Simulation summary

[PBEsol] GaAlO₃ (R3c): lattice constant a = 4.890 Å, lattice constant c = 13.20 Å
[PBE] ordered PdSe₀.₅Te₀.₅ (P-6m2): lattice constant a = 4.071 Å, lattice constant c = 5.741 Å, density = 8.451 g/cm³, mean distance to the nearest neighbour = 2.746 Å, shortest distance between two atoms = 2.738 Å
[PBE] CoNi₃Si₈ (Pmmm): lattice constant a = 3.824 Å, lattice constant b = 5.406 Å, lattice constant c = 7.648 Å
[PBEsol] CdMnTe₂ (Cm), P on the Te site (next to 1 Cd and 3 Mn), site fraction 1/16: lattice constant a = 7.671 Å, lattice constant b = 4.423 Å, lattice constant c = 7.670 Å, mean distance from the doped site to its 4 nearest neighbours = 2.387 Å, change in volume per atom = -3.034 %
[PBEsol] Pb₂CGe (P-4m2), P on the Ge site, 25% P doping: lattice constant a = 4.054 Å, lattice constant c = 5.961 Å, mean distance from the doped site to its 4 nearest neighbours = 2.675 Å, change in volume per atom = -0.950 %
[r2SCAN] Hf2TiVO8 (P1): lattice constant a = 3.866 Å, lattice constant b = 6.551 Å, lattice constant c = 6.724 Å
[PBEsol] Hf2TiC3 (P2/m): lattice constant a = 5.527 Å, lattice constant b = 3.195 Å, lattice constant c = 7.816 Å, β of the conventional cell = 90.05 °
[PBEsol] SnSi₂CGe₂ (P3m1), As on the Ge site (3-fold site), ε_biaxial = -2%, strain plane (0001) in the ordered-cell basis, doping level 1/8: lattice constant a = 3.716 Å, lattice constant c = 9.423 Å, mean distance from the doped site to its 3 nearest neighbours = 2.368 Å, change in volume per atom = 0.194 %
[PBE] ordered Sn₀.₂Ge₀.₁Si₀.₇ (Cm), B on the Si site (site 4 of 7), 14.3% B doping: lattice constant a = 20.49 Å, lattice constant b = 3.848 Å, lattice constant c = 5.658 Å, mean distance from the doped site to its 4 nearest neighbours = 2.185 Å, change in volume per atom = -8.350 %
[PBE] CdZn₅O₆ (P3m1), In on the Zn site (site 2 of 5), 20% In doping: lattice constant a = 3.392 Å, lattice constant c = 16.78 Å, mean distance from the doped site to its 4 nearest neighbours = 2.177 Å, change in volume per atom = 6.323 %
[PBE+D3(BJ)] 1T-titanium disulphide, ε_biaxial = +1.5%, strain plane (0001): lattice constant a = 3.412 Å, lattice constant c = 5.477 Å [observed: unstrained TiS2 (P-3m1): a = 3.407, c = 5.697 Å (X-ray powder diffraction)]
[PBE] SrNi₂As₂ (Fmmm): lattice constant a = 5.879 Å, lattice constant b = 5.891 Å, lattice constant c = 10.58 Å, density = 6.435 g/cm³, mean distance to the nearest neighbour = 2.562 Å, mean distance from Ni to its 4 nearest neighbours = 2.379 Å
[PBE] CrSi2 (P6422): lattice constant a = 4.405 Å, lattice constant c = 6.361 Å, density = 5.042 g/cm³, mean distance to the nearest neighbour = 2.471 Å, shortest distance between two atoms = 2.470 Å [observed: a = 4.431, c = 6.371 Å (hexagonal), density = 4980 kg/m³ (hexagonal)]
[PBE] KAs₄O₆Cl (P6/mmm), Si on the As site, site fraction 1/12: lattice constant a = 5.335 Å, lattice constant c = 9.185 Å, mean distance from the doped site to its 3 nearest neighbours = 1.674 Å, change in volume per atom = -0.506 %
[r2SCAN] LaYNb₂O₈ (C2): lattice constant a = 7.224 Å, lattice constant b = 11.26 Å, lattice constant c = 5.161 Å
[PBE] CuCrGe2O6 (R3): lattice constant a = 5.026 Å, lattice constant c = 13.94 Å